Calculated properties

With DFT (PBEsol), we obtain for cubic ZnPdZr6 (Pm-3) a volume of 19.8 Å³/atom.
With PBE+D3(BJ), we obtain for orthorhombic ordered W0.25Mo0.75S2 (Pmm2) (under biaxial strain of +1% in the (010) plane) a volume of 17.6 Å³/atom.
With WC, we obtain for tetragonal Cd3AgRu3Co (P4mm) (remark: doubtful) a volume of 15.7 Å³/atom.
With DFT (PBEsol), we obtain for CuPt-ordered InP0.5As0.5 (R3m) a volume of 26.7 Å³/atom.
Experimentally, unstrained LiNbO3 (R-3c) has a volume of 10.29 Å³/atom (diffraction). Calculations on paraelectric lithium niobate (under biaxial strain of +3% in the (0001) plane) with rev-vdW-DF2 yield a volume of 11.3 Å³/atom.
With DFT (PBE), we obtain for HfZrTiN3 (P-6m2) (-0.5% biaxial strain in the (0001) plane) a volume of 11.1 Å³/atom.
Calculations on WTeMo2O12 (P4) (-1.5% biaxial strain in the (100) plane) with DFT (PBEsol) yield a volume of 12.9 Å³/atom.
Experimentally, Sn (I41/amd) has a volume of 27.05 Å³/atom (diffraction). Calculations on fcc tin with WC yield a volume of 26.6 Å³/atom.
Calculations on tetragonal ordered Cd0.2Mg0.8O (I-4m2) (under biaxial strain of -0.8% in the (001) plane) with SCAN yield a volume of 12.5 Å³/atom.
Calculations on tetragonal Sn5S2SeTe2 (I4mm) with DFT (PBE) yield a volume of 29.7 Å³/atom.
With DFT (PBE), we obtain for hexagonal ordered Sn0.5Si0.5O2 (P63) a volume of 19.2 Å³/atom.
With DFT (PBEsol), we obtain for trigonal CrRe2 (P-3m1) a volume of 13.7 Å³/atom.